tetragonal hafnium niobium silicide Hf₂Nb₃Si₄ (space group P4₁2₁2, No. 92) / r2SCAN meta-GGA / V/N: 16.4 A^3/atom
orthorhombic scandium hafnium nitride Sc₂HfN (space group Immm, No. 71) / r2SCAN meta-GGA / V/N: 18.1 A^3/atom
TmTaC2 (space group R-3m) / r2SCAN meta-GGA / V/N: 12.7 A^3/atom
monoclinic Sc₁₀Sb₃Te₃ (space group P2₁/m, No. 11) / r2SCAN+rVV10 / V/N: 22.9 A^3/atom
hexagonal W₂N (ditungsten nitride) (space group P6₃/mmc, No. 194) / r2SCAN meta-GGA / V/N: 12.1 A^3/atom
triclinic Mg₃Al₄Mo(HPO₄)₄(PO₄)₄·8H₂O (space group P1, No. 1) / PBE0 / V/N: 10.6 A^3/atom
trigonal magnesium nickel tantalum oxide Mg₂Ni₂Ta₂O₉ (space group P3̄c1, No. 165) / r2SCAN+U+rVV10 / V/N: 10.6 A^3/atom
orthorhombic titanium tin oxide TiSnO₄ (space group Cmmm, No. 65) / r2SCAN meta-GGA / V/N: 11.3 A^3/atom
rhombohedral LiSbTe₂ (space group R3̄m, No. 166) / r2SCAN+rVV10 / V/N: 28.1 A^3/atom
Mg7Hg8GeSi16As32 (space group I-4) / r2SCANh / V/N: 23.6 A^3/atom
orthorhombic Zn₃(BO₃)(PO₄) (zinc borate phosphate) (space group Pna2₁, No. 33) / r2SCAN meta-GGA / V/N: 10.6 A^3/atom [measured: Zn3(BO3)(PO4) (Cm): volume = 10.90 Å³/atom (diffraction)]
orthorhombic LuCoGa intermetallic (space group Pnma, No. 62) / r2SCAN+rVV10 / V/N: 16.8 A^3/atom
monoclinic yttrium rhodium silicide Y₂RhSi₂ (space group C2/m, No. 12) / r2SCAN meta-GGA / V/N: 19.6 A^3/atom
CuGeAsS (space group Pmn21) / r2SCAN+rVV10 / V/N: 19.8 A^3/atom
orthorhombic BiOS (space group Cmce, No. 64) / optB86b-vdW / V/N: 18.4 A^3/atom
LiAl31 (space group Pm-3m) / r2SCAN meta-GGA / V/N: 16.1 A^3/atom
La2NiSi (space group Amm2) / r2SCAN meta-GGA / V/N: 24.2 A^3/atom
trigonal lithium gold tantalum oxide Li₁₈AuTa₁₇O₃₆ (space group P3m1, No. 156) / r2SCAN meta-GGA / V/N: 9.6 A^3/atom
orthorhombic copper cadmium gallium sulfide CuCdGaS₃ (space group C222₁, No. 20) / r2SCAN meta-GGA / V/N: 20.7 A^3/atom
orthorhombic barium strontium zinc sulfide BaSrZnS₃ (space group Pnma, No. 62) / HSE06 hybrid DFT / V/N: 25.4 A^3/atom
Sr2Cu2CoO2S2 (space group I4/mmm) / HSE06 hybrid DFT / V/N: 15.7 A^3/atom [measured: volume = 15.68 Å³/atom (diffraction)]
tetragonal calcium zirconium nitride CaZr₄N₅ (space group I4/m, No. 87) / r2SCAN meta-GGA / V/N: 12.3 A^3/atom
CaMg3Cu (space group Cmmm) / r2SCAN meta-GGA / V/N: 22.9 A^3/atom
Pt3In2 (space group P63/mmc) / r2SCAN meta-GGA / V/N: 18.9 A^3/atom